r2SCAN+D3(BJ) run on trigonal HfSnS2Se2 in No. 156, antimony-for-tin substitution (Sb(Sn)) (next to 6 Se), substituted fraction x = 1/8 finished: lattice constant a = 3.725 Å, lattice constant c = 24.32 Å, mean distance from the doped site to its 6 nearest neighbours = 2.730 Å, change in volume per atom = 0.150 %
r2SCAN run on rhombohedral CsCrTe2 in No. 160 finished: lattice constant a = 4.197 Å, lattice constant c = 25.91 Å
r2SCAN run on Ta3Ti2VC6 in P-1 finished: lattice constant a = 3.102 Å, lattice constant b = 5.341 Å, lattice constant c = 8.169 Å
HSE06 run on orthorhombic SrPtH4 in No. 71 finished: lattice constant a = 4.239 Å, lattice constant b = 4.962 Å, lattice constant c = 7.086 Å, density = 6.390 g/cm³, mean distance to the nearest neighbour = 1.812 Å, shortest distance between two atoms = 1.638 Å
r2SCAN run on tetragonal Ca2Ru2O7 in No. 141, sulfur-for-oxygen substitution (S(O)) (next to 4 Ca), substituted fraction x = 1/28 finished: lattice constant a = 7.244 Å, lattice constant c = 10.31 Å, mean distance from the doped site to its 4 nearest neighbours = 2.501 Å, change in volume per atom = 3.127 %
r2SCAN run on orthorhombic V12Al3Ge in No. 47 finished: lattice constant a = 4.691 Å, lattice constant b = 4.746 Å, lattice constant c = 9.752 Å
r2SCAN run on monoclinic Ba2AgB2O6 in No. 12, carbon-for-boron substitution (C(B)), substituted fraction x = 1/6 finished: lattice constant a = 10.47 Å, lattice constant b = 5.197 Å, lattice constant c = 6.447 Å, mean distance from the doped site to its 3 nearest neighbours = 1.289 Å, change in volume per atom = 0.552 %
r2SCAN run on rhombohedral KScS2 in No. 166, nitrogen-for-sulfur substitution (N(S)), dopant: N, 3.12% finished: lattice constant a = 3.809 Å, lattice constant c = 21.80 Å, mean distance from the doped site to its 3 nearest neighbours = 2.068 Å, change in volume per atom = -0.776 %
r2SCAN run on BaCaCuAl in R3m finished: lattice constant a = 4.368 Å, lattice constant c = 24.41 Å
r2SCAN run on Ga4Al2P3Sb3 in Pm finished: lattice constant a = 7.117 Å, lattice constant b = 4.106 Å, lattice constant c = 10.08 Å
r2SCAN run on orthorhombic HfPtGe in No. 62, gallium-for-germanium substitution (Ga(Ge)), substituted fraction x = 1/8 finished: lattice constant a = 6.610 Å, lattice constant b = 3.962 Å, lattice constant c = 7.670 Å, mean distance from the doped site to its 9 nearest neighbours = 2.689 Å, change in volume per atom = 0.073 %
r2SCAN+D3(BJ) run on trigonal HfSeTe in No. 156, arsenic-for-selenium substitution (As(Se)) (site 1 of 4), substituted fraction x = 1/16 finished: lattice constant a = 3.854 Å, lattice constant c = 25.77 Å, mean distance from the doped site to its 3 nearest neighbours = 2.652 Å, change in volume per atom = -1.194 %
r2SCAN run on Sr3Ti2SnO9 in P-3m1, Zr substituting for Ti, 1 in 4 finished: lattice constant a = 5.650 Å, lattice constant c = 6.936 Å, mean distance from the doped site to its 6 nearest neighbours = 2.057 Å, change in volume per atom = 3.054 %
r2SCAN run on Ba3CrN3 in P63/m, B substituting for N, 1 in 12 finished: lattice constant a = 8.326 Å, lattice constant c = 5.510 Å, mean distance from the doped site to its nearest neighbour = 1.918 Å, change in volume per atom = 1.614 %
r2SCAN run on rhombohedral InSbTe2 in No. 160 finished: lattice constant a = 4.377 Å, lattice constant c = 24.23 Å
PBEsol run on Mn5Al8 in R3m, Ni substituting for Al (next to 8 Al and 4 Mn), 1 in 16 (remark: doubtful) finished: lattice constant a = 12.39 Å, lattice constant c = 7.623 Å, mean distance from the doped site to its 12 nearest neighbours = 2.575 Å, change in volume per atom = -1.280 %
r2SCAN run on cubic BaFeO3 in No. 221, chromium-for-iron substitution (Cr(Fe)), substituted fraction x = 1/7 finished: lattice constant a = 4.001 Å, mean distance from the doped site to its 6 nearest neighbours = 1.986 Å, change in volume per atom = 4.762 %
PBEsol run on FeIr7 in I4/mmm, Mn substituting for Fe, 1 in 4 finished: lattice constant a = 5.381 Å, lattice constant c = 7.612 Å, mean distance from the doped site to its 12 nearest neighbours = 2.689 Å, change in volume per atom = 0.097 %
r2SCAN run on rhombohedral Nb2Zn3Ga in No. 166, hafnium-for-niobium substitution (Hf(Nb)), substituted fraction x = 1/8 finished: lattice constant a = 4.999 Å, lattice constant c = 12.49 Å, mean distance from the doped site to its 16 nearest neighbours = 3.002 Å, change in volume per atom = 0.981 %
r2SCAN run on orthorhombic Ti3NbGe8 in No. 21, hafnium-for-titanium substitution (Hf(Ti)) (site 2 of 2), substituted fraction x = 1/6 finished: lattice constant a = 8.669 Å, lattice constant b = 8.831 Å, lattice constant c = 5.054 Å, mean distance from the doped site to its 10 nearest neighbours = 2.839 Å, change in volume per atom = 1.451 %
r2SCAN run on orthorhombic Pd2B in No. 58 finished: lattice constant a = 4.715 Å, lattice constant b = 5.123 Å, lattice constant c = 3.152 Å; vs expt.: a = 4.692, b = 5.127, c = 3.11 Å (diffraction, on the paper's own axes)
r2SCAN run on Hg2Zn5Se7 in Imm2, Al substituting for Hg, 1 in 4 finished: lattice constant a = 4.111 Å, lattice constant b = 28.74 Å, lattice constant c = 5.773 Å, mean distance from the doped site to its 4 nearest neighbours = 2.424 Å, change in volume per atom = -0.353 %
HSE06+D3 run on monoclinic ZrPtSSe3 in No. 6 finished: lattice constant a = 6.055 Å, lattice constant b = 3.686 Å, lattice constant c = 6.083 Å, density = 6.791 g/cm³, mean distance to the nearest neighbour = 2.485 Å, β of the conventional cell = 90.13 °
r2SCAN run on Ba4MgAg2 in P63/mmc, Cu substituting for Ag, 1 in 12 finished: lattice constant a = 6.024 Å, lattice constant c = 17.82 Å, mean distance from the doped site to its 11 nearest neighbours = 3.691 Å, change in volume per atom = -0.485 %
r2SCAN run on monoclinic Zn3Ta2O8 in No. 15 finished: lattice constant a = 8.882 Å, lattice constant b = 8.432 Å, lattice constant c = 9.523 Å, β of the conventional cell = 116.2 °; vs expt.: a = 9.499, b = 8.411, c = 8.881 Å (single crystal, single-crystal X-ray diffraction, on the paper's own axes)
r2SCAN run on GaBNP, germanium-for-gallium substitution (Ge(Ga)) in a sheet, substituted fraction x = 1/8 finished: lattice constant a = 3.224 Å, lattice constant b = 5.629 Å, height between the outermost atoms = 3.298 Å, mean distance from the doped site to its 2 nearest neighbours = 1.870 Å, change in area per atom = -0.529 %
r2SCAN run on orthorhombic Ti6O in No. 65 finished: lattice constant a = 4.465 Å, lattice constant b = 8.181 Å, lattice constant c = 5.752 Å, density = 4.793 g/cm³, mean distance to the nearest neighbour = 2.189 Å, shortest distance between two atoms = 2.043 Å
r2SCAN run on hexagonal YSi2, antimony-for-yttrium substitution (Sb(Y)), substituted fraction x = 1/8 finished: lattice constant a = 4.095 Å, lattice constant c = 3.994 Å, mean distance from the doped site to its 12 nearest neighbours = 3.099 Å, change in volume per atom = 0.947 %
PBEsol run on hexagonal ZrMn6AlSn5 in No. 187, antimony-for-tin substitution (Sb(Sn)) (site 2 of 4), dopant: Sb, 20% finished: lattice constant a = 5.266 Å, lattice constant c = 8.728 Å, mean distance from the doped site to its 6 nearest neighbours = 2.615 Å, change in volume per atom = -0.048 %
r2SCAN run on monoclinic Mo6C5 in No. 12 finished: lattice constant a = 5.358 Å, lattice constant b = 9.357 Å, lattice constant c = 5.305 Å, density = 8.439 g/cm³, mean distance to the nearest neighbour = 2.064 Å, β of the conventional cell = 109.8 °
r2SCAN run on Sr2Ca3Pd2 in P-1 finished: lattice constant a = 4.190 Å, lattice constant b = 6.815 Å, lattice constant c = 9.285 Å, density = 3.684 g/cm³, mean distance to the nearest neighbour = 3.033 Å, mean distance from Pd to its 9 nearest neighbours = 3.305 Å
PBEsol run on monoclinic Nb4ReMo in No. 10 finished: lattice constant a = 4.522 Å, lattice constant b = 4.519 Å, lattice constant c = 5.348 Å, density = 10.96 g/cm³, mean distance to the nearest neighbour = 2.749 Å, mean distance from Re to its 8 nearest neighbours = 2.750 Å